First-principles data

Formula  Symmetry  System  Method  Néel temperature from energy mapping [K]  measured
LiCoF4  I4_1md  transition: Néel  r2SCAN+U fit to orders, Monte Carlo  72  LiCoF4 (P21/c): Néel temperature 150 K (by neutron diffraction, on a powder)
HeCoF3  I4/mcm  -  r2SCAN+U fit to orders, Monte Carlo  542  -
La2Cr2O3Se2  I4/mmm  transition: Néel  r2SCAN fit to orders, Monte Carlo  306  -
Rb2NiMnCl6  P4/mmm  -  r2SCAN+U+rVV10 fit to orders, Monte Carlo  231  -